C5H5N3S3 (C2/c): calculated and measured properties

Volume. Calculations give 12.23 Å³/atom with HSE06+D3. Experiment gives 12.66 Å³/atom (294 K, diffraction).